First-principles data

Cs2Zn3N2Te in P6/mmm by DFT (LDA) → mean electron mass 0.22 electron masses
Hf2SnS3Se3, atomically thin sheet, ε_biax = -1.5% in plane by DFT-r2SCAN → mean distance to the nearest neighbour 2.577 Å, height between the outermost atoms 3.385 Å, shortest distance from Hf to its first shell of neighbours 2.514 Å, longest distance from Hf to its first shell of neighbours 2.663 Å
tetrataenite (NiFe) by DFT-PBE → net moment 1.6 μB per atom [experiment: Fe0.5Ni0.5 (alloy, Fm-3m): saturation moment per atom = 1.69 μB (experimental value quoted from Swartzendruber et al.)]
monoclinic HfO2, uniaxial strain ε = +3% along [010] by PET-OMAD-S (machine-learned potential) → volume 11 Å³ per atom [experiment: unstrained HfO2 (P21/c): volume = 11.53 Å³/atom (diffraction)]
Ta2Ru2IrCo3 in C2/m, +1.5% biaxial strain in the (001) plane, other dimensions held by DFT-PBEsol → theoretical band gap 0.0 eV
Zn2SeTe in P3m1, no. 156, shear strain of +3% between the [1-100] and [0001] directions by DFT-PBEsol → theoretical smallest direct gap 0.457 eV [experiment: unstrained ZnSe0.5Te0.5 (alloy, F-43m): band gap = 2.12 eV]
VTaO4 in P-4m2, no. 115 by MS2 → hole mass (harmonic mean over directions) 2.917 m_e, largest spin moment on one atom 1.841 μB
Cd2Zn2S3Se in R3m, no. 160, uniaxial strain ε = -1.5% along [0001] by Stillinger-Weber (force field) → volume 23 Å³ per atom
Sc2Pd3Al3 in P-4m2, no. 115 by DFT (LDA) → density of states within about 0.2 eV of the Fermi level 0.742 states/eV per atom
ZnSnAs2 in R3m by DFT-PBEsol → transverse speed of sound in a polycrystal 2.248 km/s, elastic Debye temperature 255.4 K [experiment: ZnSnAs2 (I-42d): transverse speed of sound = 2.49 km/s, Debye temperature = 271 K (from data near 4 K, thermal conductivity)]
Ni4GePt in P-6m2 by DFT-r2SCAN → density of states within about 0.2 eV of the Fermi level 1.177 states/eV per atom
GeSi2O6 in C222, no. 21, at p = 12 GPa by rigid-ion Morse (force field) → volume 14 Å³ per atom
HgGaTe2 in R-3m by revPBE+D3 → mean Fermi velocity 10.88 10⁵ m/s
NaLaTi2O6 in P4/mmm, no. 123, at p = 12 GPa by PET-OMAD-S (machine-learned potential) → elastic constant C44 91.42 GPa
Al5PAs2Sb2 in Cm by PET-MAD-S 1.6 (machine-learned potential) → shear modulus (Hill average) 35.66 GPa, Young's modulus (Hill average) 89.71 GPa
RuCoAl2 in Fm-3m, no. 225 by DFT-r2SCAN → Poisson's ratio (Hill average) 0.242, longitudinal speed of sound in a polycrystal 7.271 km/s, transverse speed of sound in a polycrystal 4.240 km/s, elastic Debye temperature 606.1 K